| formula | space group | case | method | remark | result | lab value |
|---|---|---|---|---|---|---|
| Sr2HgO3 | R-3m | - | PBEsol | - | formation enthalpy -2.11 eV atom⁻¹ | - |
| IrNi2Ag | R-3m | - | r²SCAN | - | formation enthalpy 0.19 eV atom⁻¹ | - |
| NiAu2In | P4/mmm | - | PBEsol+DMFT | - | largest long-lived d-shell local moment in the paramagnetic state 0.347 μB; largest unscreened (instantaneous) d-shell local moment 1.001 μB; effective mass enhancement 1.962 | - |
| InSiO3 | P-31m | - | HSE06 | - | direction-averaged hole mass mh (harmonic mean) 0.970 m_e; Voigt–Reuss–Hill shear modulus 60.86 GPa; aggregate Young's modulus Y (VRH) 158.6 GPa; C11 260.0 GPa; C12 103.4 GPa; C13 78.34 GPa | - |
| K2InH5 | P4/mmm | - | r2SCAN+D3(BJ) | - | cell volume per atom 17.3 A^3/atom | - |
| BaSr | P63/mmc | - | WC | - | electronic density of states near the Fermi level (within about 0.2 eV) 1.331 states/eV per atom | - |
| ordered Sc0.2Ga0.8N | I4/m | - | PBEsol | - | ε(0) 246.3 | - |
| 4H-SiC | - | (11-20)-plane biaxial strain: -1% | r²SCAN | - | cell volume per atom 10.2 A^3/atom | unstrained SiC (R3m): volume = 10.35 Å³/atom (diffraction) |
| CdMg2S2Se | R3m | - | r2SCAN+D4 | - | calculated Eg 2.15 eV | - |
| SrCaNH | R3m | - | PBEsol | - | bulk elastic modulus 49 GPa | - |
| Ti4N3 | Cmmm | -2.25% uniaxial strain along [010] | HSE06 | - | cell volume per atom 10.5 A^3/atom | - |
| LaSeCl | F-43m | - | evGW@r2SCAN | doubtful: the result may have an error that comes from the set-up or the analysis | threshold energy for strong absorption (10 per micrometer) 6.389 eV; reflectivity R(λ = 589 nm) 12.17 %; n(589 nm) 2.071; n(193 nm) 3.494; extinction coefficient k at 193 nm 0.198 | - |
| AgGaSn2 | P4/mmm | - | optPBE-vdW | - | lowest zone-centre optic mode frequency (negative when imaginary) 35.24 cm-1 | - |
| ordered In0.5Al0.5Sb | R3m | uniaxial strain ε = -0.8% along [11-20] | PBEsol | - | energy relative to the unstrained structure 0.425 meV atom⁻¹; uniaxial stress (tension positive) -0.537 GPa | - |
| Zr2PtS4Se2 | P3m1 | - | rVV10 | without LO-TO splitting | highest optical phonon frequency at Γ 321 cm-1 | - |
| FrTlIBr | P2/m | - | PBEsol | - | Voigt–Reuss–Hill shear modulus 5.61 GPa; aggregate Young's modulus Y (VRH) 14.92 GPa; highest phonon frequency at q = 0 for the cell used in the calculation 76.37 cm-1; mixing energy relative to FrTlBr2 and FrTlI2 in the R-3m structure 15.41 meV atom⁻¹; Poisson's ratio (Hill) 0.329; longitudinal acoustic velocity (polycrystalline average) 1.955 km s⁻¹ | - |
| BiSbAlS4Br | Cm | - | mTASK | - | calculated Eg 2.61 eV | - |
| PbSe2 | P42/mnm | - | vdW-DF3-opt2 | without LO-TO splitting | highest optical phonon frequency at Γ 148 cm-1 | - |
| Ti4Ga3Si5 | Cm | - | PBEsol | - | calculated Eg 0.00 eV | - |
| La3Au | P4/mmm | - | LDA | - | calculated Eg 0.00 eV | - |
| YInO3 | Pna2_1 | in the BiInO3 lattice | r²SCAN | - | calculated Eg 2.82 eV | unstrained YInO3 (P63cm): band gap = 3.8 eV (powder, diffuse reflectance edge) |
| ordered Ga0.75Al0.25P0.25As0.75 | Pmm2 | (001)-plane biaxial strain: +1.5% | mBEEF | doubtful: the cell may not be fully relaxed | calculated Eg 1.26 eV | - |
| LiTiRhPb | F-43m | in the LiZrRhPb lattice | BLYP | doubtful | direction-averaged optical dielectric constant 28.78; zero-frequency electronic refractive index (directional average) 5.365 | - |
| Li3TaO4 | C2/m | -3% biaxial strain in the (001) plane, other dimensions held | HSE06 | - | calculated Eg 3.70 eV | unstrained Li3TaO4 (alloy, Fm-3m): band gap = 4.65 eV |